With PBE+D4, we obtain for the monoclinic Bi3SbS2Te4 (010) surface in Cm (t_film = 6.3 Å) a CBM depth below vacuum of 4.3 eV. With GGA-PBEsol, we obtain for a (111)-cut slab of gold (Au) (approximately 12 Å thick, with Ni on the outermost Au sites) an average nearest-neighbor distance of 2.664 Å and a minimum distance d_min from a substitution site to any atom in the rest of the slab of 2.605 Å. Calculations on a neutral Te vacancy (site 2 of 3) in Mo2STe3 in P3m1 (24-atom cell, from the pure elements) with MACE-MPA-0 (machine-learned potential) (remark: doubtful: it includes the strain energy of another functional's geometry) yield an E_form of 2.1 eV. Calculations on orthorhombic GaScMgO4 in Imma with HSEsol yield a calculated largest spacing between adjacent energy levels near the Fermi level of 4.990 eV and a calculated ε(lowest unoccupied) − ε(highest occupied) of 4.990 eV. With r²SCAN, we obtain for a neutral vacancy on the gallium sublattice (V(Ga)) (site 2 of 2) in defect chalcopyrite cadmium gallium telluride (35-atom host supercell, chemical potentials taken from the elemental phases) (remark: doubtful: it includes the strain energy of another functional's geometry) an E_form of 2.6 eV. Calculations on a mercury-on-aluminum substitution (Hg(Al)) (4-fold site) in rhombohedral magnesium aluminium oxide (MgAl2O4) in R3m (1 out of 8) with DFT-LDA yield a net spin magnetic moment per cell of 1 μ_B and a maximum site-projected spin moment of 0.221 μ_B. Calculations on orthorhombic In3PSb2 in Imm2 with r²SCAN yield a calculated E_gap of 0.2 eV. With GGA-PBE, we obtain for a hafnium-on-yttrium substitution (Hf(Y)) in tetragonal Co4ScYB4 in P4/mmm (1 out of 4) a density of states N(E) averaged over approximately EF ± 0.4 eV of 0.469 states/eV per atom. With MACE-MPA-0 (machine-learned potential), we obtain for rhombohedral ordered Cd0.5Zn0.5O in R3m a heat of formation of -1.3 eV/atom. With r²SCAN, we obtain for the (100) surface of BSbO4 in I-4 (12.0 Å film) a CBM depth below vacuum of 3.8 eV. With r²SCAN+D3(BJ), we obtain for monoclinic ordered Sn0.25Si0.25Ge0.5O2 in C2 a mean high-frequency relative permittivity of 2.759 and a long-wavelength index of refraction (isotropic average) of 1.661. Experimentally, bulk InS (orthorhombic, Pnnm) has a smallest direct gap of 2.58 eV (single crystal, 10 K, optical absorption). With PBEsol+D3(BJ), we obtain for a 2D sheet of monoclinic indium(II) sulfide (InS) in C2/m (thickness of 2 layers) a calculated direct gap Eg,dir of 2.007 eV. In experiments on AuCa3 (Pnma), the volume is 33.03 Å³/atom (diffraction). Calculations on orthorhombic AuCa3 in Pnma with MACE-MPA-0 (machine-learned potential) yield a volume of 33 Å³ per atom. With GGA-PBE, we obtain for the monoclinic Al2Ga2SiO8 (001) surface in C2/m (t_film = 7.5 Å) a valence band maximum below the vacuum level of 6.6 eV. With GGA-PBE, we obtain for a copper-on-magnesium substitution (Cu(Mg)) in triclinic magnesium metasilicate (MgSiO3) in P-1 (1 out of 6) a cell parameter a of 2.900 Å, a lattice constant b of 5.587 Å, a c of 6.768 Å, a mean dopant-site bond length (CN = 6) of 2.144 Å and a change in cell volume per atom of 2.311 %. Calculations on the monoclinic AlGaInP3 (010) surface in Cm (t_film = 3.9 Å) with r²SCAN+D3(BJ) (remark: doubtful: it includes the strain energy of another functional's geometry) yield a surface formation energy of 0.8 J m⁻². Calculations on neutral interstitial aluminum (Al(i)) in trigonal AlGaNP in P3m1 (36 atoms/cell) with GGA-PBE yield a calculated ε(lowest unoccupied) − ε(highest occupied) of 0.000 eV. With PBE0@PBE, we obtain for the tetragonal Pb3Se2Te (110) surface in I4/mmm (t_film = 9.3 Å) a calculated E_gap of 1.7 eV. Calculations on monoclinic AlGaSiO5 in Pc with MACE-MPA-0 (machine-learned potential) yield a heat of formation of -2.7 eV/atom. With DFT-LDA, we obtain for LaNi2P2 in I4/mmm a density of states N(E) averaged over approximately EF ± 0.2 eV of 0.380 states/eV per atom. Calculations on a niobium-on-hafnium substitution (Nb(Hf)) (next to 6 C) in cubic Hf4C3N in Pm-3m (1 out of 16) with r²SCAN yield a density of states N(E) averaged over approximately EF ± 0.4 eV of 0.188 states/eV per atom. Calculations on a tellurium-on-selenium substitution (Te(Se)) (site 6 of 6) in trigonal SnZrHfSe6 in P3m1 (1 out of 24) with GGA-PBE yield a calculated ε(lowest unoccupied) − ε(highest occupied) of 0.148 eV. With GGA-PBE, we obtain for the orthorhombic BC2N (110) surface in P2221 (t_film = 7.7 Å) a CBM depth below vacuum of 4.6 eV. With MS2, we obtain for AlIn3Sb4 in P-43m a ΔH_mix relative to InSb (F-43m) and AlSb (F-43m) of 6.315 meV atom⁻¹. Calculations on hexagonal In5Hf6 in P63/mmc with SevenNet-0 (machine-learned potential) yield a Hill-averaged shear modulus GH of 25.58 GPa, a Hill-averaged Young's modulus of 70.48 GPa, an elastic modulus C11 of 123.1 GPa, an elastic modulus C12 of 77.07 GPa, an elastic modulus C13 of 81.99 GPa and an elastic modulus C33 of 140.7 GPa. Calculations on a neutral C interstitial in AgPb in Pm-3m (32-atom cell) with LAK yield a density of states N(E) averaged over approximately EF ± 0.4 eV of 0.387 states/eV per atom. With vdW-DF, we obtain for a (11-20)-cut slab of ordered Ga0.5Al0.5P (~8 Å thick ({110} of the parent cubic lattice), outermost P replaced by N) a CBM depth below vacuum of 4.7 eV. With rSCAN, we obtain for HfZrVTiO8 in Cmm2 a net magnetization of 0.1 Bohr magnetons per atom. Calculations on a 2D sheet of indium(II) telluride (InTe) with GGA-PBEsol yield a valence band maximum below the vacuum level of 5.5 eV. Calculations on a (100)-cut slab of CdSrGeTe4 (thickness t ≈ 13 Å (ordered-cell indices), S substitution at the outermost Te sites) with DFT-LDA yield a CBM depth below vacuum of 4.8 eV. With GGA-PBEsol, we obtain for a gallium-on-tin substitution (Ga(Sn)) in Zr2CSn MAX phase (x_Ga = 25%) a density of states N(E) averaged over approximately EF ± 0.4 eV of 0.347 states/eV per atom. Calculations on InAlN2 in R-3m with GGA-PBE yield an elastic modulus C44 of 110.7 GPa.